r²SCAN run on PtGa2Sn2 intermetallic (space group C2/c, #15), no spin finished: average volume per atom = 21 Å^3/atom
r²SCAN run on CaBe3O4 (space group Pca21) finished: net magnetic moment μ = 0.0 Bohr magnetons per atom
r2SCAN+DMFT at 600 K with a fixed double counting, paramagnetic run on TiVPt2 (space group I4/mmm), double counting: fixed, bands: r2scan, kelvin: 600 finished: DMFT bandgap E_g in the PM phase = 0.0 eV, largest long-time local moment (z component, paramagnetic DMFT) = 0.80 μB
r²SCAN run on sodium hexafluorophosphate (space group Fm-3m, #225) finished: formation enthalpy = -3.0 eV per atom
r2SCAN+rVV10 run on Ba2TeF2 (space group I4/mmm, #139) finished: net magnetic moment μ = 0.0 Bohr magnetons per atom
r²SCAN run on zinc metasilicate (space group R-3, #148) finished: theoretical electronic band gap = 3.6 eV
r²SCAN run on Au2Sn intermetallic (space group Cm, #8), no spin finished: average volume per atom = 22 Å^3/atom
HSE06 run on MoSi2As4 (space group P63/mmc) finished: theoretical electronic band gap = 0.9 eV
r²SCAN run on yttrium tantalum oxide (Y2TaO5) (space group C2/m, #12) finished: theoretical electronic band gap = 1.0 eV
r2SCANh run on iron dioxide (space group P42/mnm, #136) finished: average volume per atom = 10 Å^3/atom [observed: FeO2 (P1): volume = 14.21 Å³/atom (diffraction)]
r²SCAN run on Y2Sr2CP2 (space group P63/mmc, #194) finished: average volume per atom = 27 Å^3/atom
r2SCAN+DMFT at 600 K with a fixed double counting, paramagnetic run on magnesium nickel rhodium boride (Mg2NiRh5B2) (space group P4/mbm, #127), double counting: fixed, bands: r2scan, kelvin: 600 finished: DMFT bandgap E_g in the PM phase = 0.0 eV, largest long-time local moment (z component, paramagnetic DMFT) = 0.47 μB, largest equal-time local moment along one axis in DMFT = 1.15 μB
r2SCAN+rVV10 run on sodium cadmium bismuth oxide (Na4Cd2Bi2O) (space group I4/mmm, #139) finished: mass density = 6.06 g/cm^3, signed distance to the hull of all other phases (positive above) = -13 meV atom⁻¹, cohesive energy (E_coh) = 2.38 eV per atom
r²SCAN run on LiMn2Pd3 intermetallic (space group P4/nmm, #129) finished: highest magnetic moment on any atom = 4.15 μB, J_s = 0.01 T, Fermi-level spin polarization magnitude = 1 %, energy of the lowest non-ferromagnetic order relative to the ferromagnetic state = -74 meV per magnetic atom
r2SCAN+rVV10 run on TiCrZnSe3S (space group Cm, #8) finished: formation enthalpy = -1.1 eV per atom
r²SCAN run on TiCrSi2 (space group Pbam) finished: formation enthalpy = -0.5 eV per atom